crystal & space group & system & theory & remark & ionization energy [eV] & experiment \\
\hline
rock salt sodium bromide & - & (100) slab & r2SCAN+rVV10 & - & 6.66 & - \\
AlLu₃O₆ & R3̄, #148 & (213̄4) slab & r2SCAN & - & 4.79 & - \\
Ca₂SiB₂O₇ & P4̄2₁m, #113 & (201) slab & r2SCAN & - & 6.48 & - \\
AlRbTe₂ & I4/mcm, #140 & (110) slab & r2SCAN+rVV10 & - & 3.23 & - \\
ErAsSe & Pnma, #62 & (100) slab & r2SCAN+rVV10 & 4f levels left out & 5.86 & - \\
kanonaite (AlMnSiO₅) & - & (110) slab & r2SCAN & - & 7.31 & - \\
Ge3Si & P-4m2 & (110) surface & r2SCAN+rVV10 & - & 4.85 & - \\
BeAg₂SiTe₄ & I4̄2m, #121 & (001) slab & r2SCAN & - & 4.44 & - \\
calcium zirconate & R3c, #161 & (112̄0) slab & r2SCAN & - & 6.18 & - \\
Rh₂CaO₄ & Pnma, #62 & (100) slab & r2SCAN & - & 2.35 & - \\
thallium pentaphosphide & Pmc2₁, #26 & (010) slab & r2SCAN & - & 4.84 & - \\
AgSrLiSiS₄ & I4̄, #82 & (100) slab & r2SCAN & - & 5.87 & - \\
rhombohedral lanthanum aluminate & - & (101̄4) slab & r2SCAN & - & 6.43 & - \\
Ca2AlF7 & Pnma & (010) surface & r2SCAN & - & 9.21 & - \\
molybdenum disulfide & P6₃/mmc, #194 & (0001) slab & r2SCAN+rVV10 & - & 5.70 & MoS2 (2H monolayer, P63/mmc): ionisation energy = 6.02 eV (monolayer, UPS) \\
LiLuF4 & I41/a & (112) surface & r2SCAN & - & 8.68 & - \\
BeMg₃S₄ & I4̄2m, #121 & (102) slab & r2SCAN & - & 6.54 & - \\
Ca3TeO6 & R-3 & (01-12) surface & r2SCAN & - & 4.81 & - \\
barium yttrium oxide & Pnma, #62 & (001) slab & r2SCAN & - & 4.89 & - \\
boron subarsenide & R3̄m, #166 & (101̄1) slab & r2SCAN+rVV10 & - & 5.94 & - \\
ilmenite-type SnTiO₃ & - & (0001) slab & r2SCAN+rVV10 & - & 4.92 & - \\
brownmillerite In₂Sr₂O₅ & - & (010) slab & r2SCAN & - & 5.71 & - \\
MgCl₆ & P1̄, #2 & (010) slab & r2SCAN+rVV10 & - & 7.44 & - \\
Rb₃BAs₂ & C2/c, #15 & (111̄) slab & r2SCAN & - & 2.99 & - \\